DFT results

As measured, WSi2 (I4/mmm) has a = 3.211 Å and a density of 9.88 g/cm³ (tetragonal MoSi2 type). GGA-PBE gives tetragonal WSi2 (I4/mmm) an a-axis length of 3.229 Å, a c-axis length of 7.869 Å, a ρ_calc of 9.714 g/cm³ and an average nearest-neighbor distance ⟨dNN⟩ of 2.613 Å.
GGA-PBEsol predicts that Ti7NiSi8 (#6) has an average volume per atom of 14.2 Å³ per atom.
MEAM (force field) predicts that L10 NiCu (P4/mmm) (-1% uniaxial strain along [110]) has an average volume per atom of 11.3 Å³ per atom.
MACE-MPA-0 (machine-learned potential) predicts that ordered Ta0.5Nb0.5MoNi6 (#25) (remark: without LO-TO splitting) has a highest Γ-point phonon frequency of 242 cm⁻¹.
GGA-PBE predicts that ordered Zn0.5Cd0.5Bi2O6 (#6) (under biaxial strain of -0.8% in the (100) plane) has an a-axis length of 5.563 Å, a lattice parameter b of 8.000 Å, a c-axis length of 5.805 Å, a ρ_calc of 7.750 g/cm³, an average nearest-neighbor distance ⟨dNN⟩ of 2.131 Å and a minimum distance from Zn to its nearest neighbors of 2.106 Å.
r²SCAN predicts that Nb2RuCo3 (P63/mmc) has a ρ_calc of 9.511 g/cm³, an average nearest-neighbor distance ⟨dNN⟩ of 2.506 Å, an a-axis length of 4.763 Å, a c-axis length of 8.240 Å and a mean bond length between the Ru site and its 6 nearest neighbours of 2.501 Å.
SevenNet-0 (machine-learned potential) gives SnGeSi2O8 (P2/m) a heat of formation of -2.02 eV per atom.
In the lab, GeBi4Te7 (P-3m1) shows a band gap of 0.21 eV (powder, temperature dependence of resistivity in the intrinsic region). HSE gives GeBi4Te7 (#164) a calculated band gap of 0.74 eV.
Experiment gives TiC (Fm-3m) a volume of 10.13 Å³/atom (diffraction). PET-OMat-S (machine-learned potential) gives TiC (P63mc) an average volume per atom of 11.2 Å³ per atom.
GGA-PBE predicts that LiO3Cl (#62) has a calculated band gap of 4.86 eV.
GGA-PBEsol predicts that ordered Hf0.6Zr0.4N (#166) (under biaxial strain of -2.25% in the (0001) plane) has an average volume per atom of 11.2 Å³ per atom.
r²SCAN gives beta-NaS (P63/mmc) (-1% uniaxial strain along [0001]) a calculated minimum direct energy gap of 1.592 eV.
r²SCAN gives ordered Ba0.5Sr0.5O (#166) a mh* (harmonic average over directions) of 1.137 m₀.
GGA-PBE predicts that Mn6RuPdN2 (#123) (remark: doubtful) has a magnetic moment of 1.20 μB/atom.
Experimentally, LaFeO3 (Pnma) has an ordered moment of 4.6 μB (for Fe). GGA-PBE predicts that rhombohedral lanthanum ferrite has a mh* (harmonic average over directions) of 0.610 m₀ and a highest spin magnetic moment among all atomic sites of 3.721 μB.
PBE+D3 predicts that a two-dimensional structure of AgBiCl4 has a VBM depth below vacuum of 6.20 eV.